DFT results

- 2H-TaS₂: DFT-LDA (remark: without LO-TO splitting) highest optical phonon frequency at Γ 403 cm^-1 [measured: highest zone-centre phonon 404 cm⁻¹ (2H, single crystal, 300 K, Raman spectroscopy)]
- La₂ScInO₆ (P4/mmm): PET-OMat-S (machine-learned potential) (remark: without LO-TO splitting) highest optical phonon frequency at Γ 728 cm^-1
- 2H-CuInO₂ (P6₃/mmc), (0001) plane strained biaxially by +2.4%: GGA-PBE (remark: without LO-TO splitting) highest optical phonon frequency at Γ 670 cm^-1 [measured: unstrained CuInO2 (3-layer polytype, R-3m): highest zone-centre phonon 678 cm⁻¹ (powder, Raman)]
- rock-salt PbSe (Fm-3m): GGA-PBE (remark: without LO-TO splitting) highest optical phonon frequency at Γ 39 cm^-1 [measured: zone-centre TO phonon 44 cm⁻¹ (NaCl type, 77 K)]
- ordered In₀.₅Sc₀.₅N (P3m1), [11̄00] axis strained uniaxially by -2%: GGA-PBEsol (remark: without LO-TO splitting) highest optical phonon frequency at Γ 566 cm^-1
- Cu₂SnF₆ (P3̄1m): SevenNet-0 (machine-learned potential) (remark: without LO-TO splitting) highest optical phonon frequency at Γ 391 cm^-1
- ordered Cd₀.₅Hg₀.₅S (P3m1), [0001] axis strained uniaxially by -2%: Stillinger-Weber (force field) (remark: without LO-TO splitting) highest optical phonon frequency at Γ 372 cm^-1
- Sn3C3Si2 (P3m1): SevenNet-l3i5 (machine-learned potential) (remark: without LO-TO splitting) highest optical phonon frequency at Γ 1153 cm^-1
- ordered MgS₀.₂₅Te₀.₇₅ (P4̄m2), (001) plane strained biaxially by +1.5%: GGA-PBE (remark: without LO-TO splitting) highest optical phonon frequency at Γ 297 cm^-1
- rutile MgF2 (P42/mnm), -1.2% biaxial strain in the (001) plane: PET-OMAD-S+D3(BJ) (machine-learned potential) (remark: without LO-TO splitting) highest optical phonon frequency at Γ 529 cm^-1 [measured: unstrained MgF2 (P42/mnm): highest zone-centre phonon 515 cm⁻¹ (polarized Raman scattering at room temperature)]
- MgBe₂P₂ (P3̄m1), constrained to the MgBe₂As₂ lattice: GGA-PBEsol (remark: without LO-TO splitting) highest optical phonon frequency at Γ 475 cm^-1
- ordered W₀.₅Mo₀.₅S₂, two-dimensional crystal, biaxial strain ε∥ = +1.5%: Stillinger-Weber (force field) (remark: without LO-TO splitting) highest optical phonon frequency at Γ 498 cm^-1
- Pb₆HgZnSe₈ (P2/m): GFN1-xTB (tight binding) (remark: without LO-TO splitting) highest optical phonon frequency at Γ 196 cm^-1
- Y₃C₂Br (P3̄m1), (0001) plane strained biaxially by -0.75%: DFT-LDA (remark: without LO-TO splitting) highest optical phonon frequency at Γ 554 cm^-1
- ordered Hf₀.₅Ti₀.₅N (P4/mmm), [110] axis strained uniaxially by -0.8%: GGA-PBEsol (remark: without LO-TO splitting) highest optical phonon frequency at Γ 602 cm^-1
- fluorite-type SrCl₂ (Fm3̄m), (001) plane strained biaxially by -2%: GGA-PBE (remark: without LO-TO splitting) highest optical phonon frequency at Γ 186 cm^-1
- trigonal Te: PBE+D3(BJ) (remark: without LO-TO splitting) highest optical phonon frequency at Γ 127 cm^-1 [measured: highest zone-centre phonon 141 cm⁻¹ (Raman at room temperature)]
- Ca₂ZrTiO₆ (I4/m), constrained to the Sr₂ZrTiO₆ lattice: GGA-PBEsol (remark: without LO-TO splitting) highest optical phonon frequency at Γ 768 cm^-1
- Cd₂ZnTe₃ (Imm2), (010) plane strained biaxially by -1%: GGA-PBEsol (remark: without LO-TO splitting) highest optical phonon frequency at Γ 179 cm^-1
- Zr2N2S (P-3m1), +2.4% biaxial strain in the (11-20) plane: r²SCAN (remark: without LO-TO splitting) highest optical phonon frequency at Γ 576 cm^-1
- zinc-blende GeC, -2.25% biaxial (110) strain at constant perpendicular cell length: GGA-PBEsol (remark: without LO-TO splitting) highest optical phonon frequency at Γ 703 cm^-1
- ordered WS₁.₅Se₀.₅ (P3̄m1): SevenNet-0+D3(BJ) (machine-learned potential) (remark: without LO-TO splitting) highest optical phonon frequency at Γ 404 cm^-1
- RuFeTe₂Se₂ (P2/m), (100) plane strained biaxially by +1%: GGA-PBE (remark: doubtful; without LO-TO splitting) highest optical phonon frequency at Γ 281 cm^-1
- MoTe₂, two-dimensional crystal, biaxial strain ε∥ = +0.5%: CHGNet 0.3.0 (machine-learned potential) (remark: without LO-TO splitting) highest optical phonon frequency at Γ 255 cm^-1